| formula | space group | system | method | remark | result | expt. |
|---|---|---|---|---|---|---|
| SnCoNb half-Heusler | - | (001) plane strained biaxially by -1.5% | PBEsol | doubtful | mean electronic dielectric constant ε_∞ 23.82; directionally averaged long-wavelength refractive index 4.881 | - |
| Y2SSe2 | P-6m2 | - | PBE | - | mean electronic dielectric constant ε_∞ 6.290 | - |
| Zn2CaP2 | P-3m1 | (0001) plane strained biaxially by -1% | PBEsol | doubtful | mean electronic dielectric constant ε_∞ 11.34; directionally averaged long-wavelength refractive index 3.368 | - |
| Cd3ZnSe4 | Pm | - | PBEsol | doubtful | mean electronic dielectric constant ε_∞ 8.714; directionally averaged long-wavelength refractive index 2.952 | - |
| zinc-blende ZnTe | - | external pressure of 2 GPa | PBE | doubtful | mean electronic dielectric constant ε_∞ 8.921 | ZnTe (zincblende, F-43m) at ambient pressure: electronic permittivity 7.3 |
| MgCsBr3 | P63/mmc | with the lattice vectors of CsCdBr3 | PBE | - | mean electronic dielectric constant ε_∞ 2.845; directionally averaged long-wavelength refractive index 1.687; birefringence Δn (n_e − n_o) 0.033 | - |
| CdZn3Te4 | P3m1 | -1.2% biaxial strain in the (0001) plane | PBEsol | doubtful | mean electronic dielectric constant ε_∞ 8.983; directionally averaged long-wavelength refractive index 2.997 | - |
| ordered Sn0.75Ge0.25O2 | P2 | - | PBEsol | doubtful | mean electronic dielectric constant ε_∞ 4.809; directionally averaged long-wavelength refractive index 2.193 | - |
| w-BN | - | under biaxial strain of +1.5% in the (10-10) plane, other dimensions fixed | PW91 | - | mean electronic dielectric constant ε_∞ 4.624; directionally averaged long-wavelength refractive index 2.150 | unstrained BN (4-coordinated): refractive index 2.117 (at 589 nm); unstrained BN (phase not stated): electronic permittivity 4.5 |
| rock-salt NaBr | Fm-3m | - | PBEsol | - | mean electronic dielectric constant ε_∞ 2.942; directionally averaged long-wavelength refractive index 1.715; birefringence Δn (n_e − n_o) 0.000 | electronic permittivity 2.59, refractive index 1.616 (at 2000 nm) |
| Cs3BrI2 | I4/mmm | (001) plane strained biaxially by -0.75% | PBE | - | mean electronic dielectric constant ε_∞ 2.790 | - |
| AgCs2SbCl6 double perovskite | - | strained +3.6% in shear between [110] and [001] | PBEsol | - | mean electronic dielectric constant ε_∞ 4.846; directionally averaged long-wavelength refractive index 2.201 | - |